When chalcopyrite MgSiAs₂ is calculated with r²SCAN, the elastic stiffness coefficient c44 is 47.83 GPa, the Poisson's ratio (Voigt–Reuss–Hill average) is 0.289, the polycrystalline P-wave velocity is 5.530 km s⁻¹, the transverse sound velocity vt of the polycrystalline aggregate is 3.014 km s⁻¹ and the Debye characteristic temperature from elastic data is 350.0 K.
We ran GGA-PBEsol on the V(Ge)⁰ defect in ordered Ge₁.₅Si₁.₅N₄ [R3] (28-atom host supercell, chemical potentials taken from the elemental phases) and found that its energy of formation is 8.52 eV.
When the Mn(Sc) defect in ScZnInO₄ [Imma] (1-in-4 replacement) is calculated with PBE0, the theoretical E_LUMO − E_HOMO is 2.849 eV, the total magnetization of the cell is 4 μB and the largest single-site spin moment (m_max) is 3.801 μB.
We ran r²SCAN on ordered Ta₀.₅Nb₀.₅P [Pc] and found that its min. internuclear distance is 2.531 Å.
We ran HSE on the Al(Sc)⁰ defect (site 1 of 2) in Sc₄AlInN₆ [Cmmm] (24 atoms per supercell) and found that its theoretical widest gap in the density of states around EF is 1.686 eV and its theoretical E_LUMO − E_HOMO is 1.686 eV.
We ran DFT-LDA on a neutral H interstitial in Li2Ca [Fd-3m] (24-atom cell) and found that its DOS near EF (about ±0.4 eV) is 0.729 states/eV per atom.
We ran AM05 on marcasite-type OsP2 [Pnnm] (remark: doubtful: it includes the strain energy of another functional's geometry) and found that its enthalpy of formation is -0.56 eV per atom. When it is measured, the formation enthalpy is -33 kcal/mol (298 K).
We ran GGA-PBEsol on the Al(Sn) defect in Fe₃Sn [P6₃/mmc] (1-in-6 replacement) and found that its DOS near EF (about ±0.4 eV) is 0.751 states/eV per atom, its DOS spin polarization near EF is -24.62 %, its total magnetization of the cell is 38.77 μB and its largest single-site spin moment (m_max) is 2.193 μB.
When ordered LiFeSTe₀.₂₅Se₀.₇₅ [P3m1] is calculated with GGA-PBE, the enthalpy of formation is -0.39 eV per atom.
When a (001) film of NiAs2 (about 9 Å thick, with Co for the outermost Ni) is calculated with GGA-PBE, the work function Φ is 4.47 eV.
We ran GGA-PBEsol on body-centered cubic V(311) (4.1 Å thick film) and found that its DOS near EF (about ±0.2 eV) is 1.469 states/eV per atom.
When Cd₂P₃I [C2/c] is calculated with GGA-PBE, the volume per atom is 24.7 Å3/atom. When Cd2P3I (Cc) is measured, the volume is 23.74 Å³/atom (diffraction).
We ran LDA+U on the Li(Cu) defect in CuMnO₂ [P1̄] (1-in-8 replacement) and found that its theoretical widest gap in the density of states around EF is 1.214 eV and its theoretical E_LUMO − E_HOMO is 1.214 eV.
When the As(Se) defect (site 3 of 4) in a sheet of Ta₃CrSe₈ (1-in-24 replacement) is calculated with PET-OMat-S (machine-learned potential), the energy of substitution is 1.08 eV.
We ran r2SCAN+SOC on C11b WSi₂(001) (11.7 Å thick film) and found that its DOS near EF (about ±0.2 eV) is 0.368 states/eV per atom.
We ran PW91 on ordered Hf₀.₅Zr₀.₅Si [Pmc2₁] (remark: doubtful: it includes the strain energy of another functional's geometry) and found that its enthalpy of formation is -0.86 eV per atom.
We ran DFT-LDA on the Si(Hf) defect in ordered Hf₀.₅Zr₀.₅O₂ [P4̄m2] (1-in-4 replacement) (remark: doubtful: it includes the strain energy of another functional's geometry) and found that its energy of substitution is 2.83 eV.
When ordered CuGaSe₁.₅S₀.₅ [I4/mmm] is calculated with GGA-PBEsol (remark: doubtful: the cell and its end members may not have kept one structure), the E_mix (ref. CuGaSe₂ and CuGaS₂, both P4/mmm) is 3.073 meV atom⁻¹.
When Al₃As₂P [Cc] is calculated with PBE0@PBE, the theoretical bandgap is 2.77 eV.
When ordered Sc₀.₅Al₀.₅N(010) [Pna2₁] (10.3 Å thick film) is calculated with r²SCAN, the mean nearest-neighbour distance is 1.900 Å, the z_max − z_min of the slab's atomic positions is 8.567 Å and the min. internuclear distance is 1.799 Å.
We ran GGA-PBEsol on the (001) surface of PaC2 [I4/mmm] (12.2 Å film) and found that its work function Φ is 4.66 eV.
When the (010) surface of MoFe [Cmme] (4.2 Å film) is calculated with GGA-PBE, the magnetization M is 1.16 μB per atom.
We ran PET-MAD-S 1.6 (machine-learned potential) on the Snᵢ⁰ defect in ordered Ge₀.₅SiSn₀.₅C [P3m1] (24-atom host supercell, chemical potentials taken from the elemental phases) and found that its energy of formation is 5.62 eV.
When K2MnTe2 [Ibam] is calculated with BLYP, the magnetization M is 1.00 μB per atom.